Simulation summary

PBE gives Al4PAs2Sb (space group Cm) (remark: doubtful) a CBM effective mass of 0.34 m₀.
PBE+D3 gives 3C-aluminum nitride (remark: without LO-TO splitting) a highest phonon wavenumber at q = 0 (without LO–TO splitting) of 657 cm⁻¹. As measured, AlN (F-43m) has a highest zone-centre phonon of 646 cm⁻¹ (film, infrared spectroscopic ellipsometry).
HSEsol gives CoLiCsF4 (space group P4/mmm) (remark: not the ground state) a calculated Eg of 0.0 eV.
CHGNet 0.3.0 (machine-learned potential) predicts that NiAlF5 (space group C2/m) (-1.6% biaxial strain in the (001) plane) has a volume per atom of 11 Å³/atom.
rigid-ion Morse (force field) predicts that Zn2Al2O5 (space group P63/mmc) (-1% biaxial strain in the (10-10) plane) has a volume per atom of 10 Å³/atom.
PBE predicts that potassium peroxide (space group P-62m) has a calculated Eg of 2.2 eV.
LDA predicts that AlFeMnAs (space group P2_1) (ε_[100] = +2%, uniaxial) has a density of states N(E) averaged over approximately EF ± 0.2 eV of 0.826 states/eV per atom, a spin polarisation of the electronic states near the Fermi level of -35.18 % and a maximum local spin moment of 1.830 Bohr magnetons.
r2SCAN predicts that cubic cesium cadmium bromide has a theoretical density of 4.714 g/cm3, a nearest-neighbor distance averaged over all atoms of 3.004 Å, an a-axis lattice constant of 5.549 Å and a mean distance d_avg of the 6 nearest atoms from the Cd site of 2.774 Å. Experimentally, it has a = 5.33 Å (diffraction). Experimentally, CsCdBr3 (hexagonal, P63/mmc) has a density of 4.77 g/cm³.
PBEsol predicts that tetragonal InTe (space group I4/mcm) (+2.25% shear strain between [001] and [100]) has an E(ε) − E(0) of 0.898 meV/atom and a σ_shear of 0.418 GPa.
PBEsol gives cubic CsPbF3 (space group Pm-3m) a CBM effective mass of 0.41 m₀.
PBEsol predicts that a 2D sheet of ordered PtS0.5Te0.5 (uniaxial ε = +1% along the shortest lattice translation) (remark: doubtful) has an electron work function of 4.6 eV.
PBEsol gives InGaAlP3 (space group Imm2) (+1% biaxial strain in the (001) plane) a lowest zone-center optical phonon frequency (negative if imaginary) of 75.38 cm⁻¹, an average high-frequency dielectric constant of 10.07 and an isotropically averaged refractive index n(λ → ∞) of 3.174.